Calculated properties

Task: estimate the r²SCAN result for α-MgSO₄ (remark: without LO-TO splitting).
Answer: highest zone-center phonon 1276 cm-1
In experiments on MgSO4 (Pnma), the highest zone-centre phonon is 1256 cm⁻¹ (powder, Raman spectroscopy).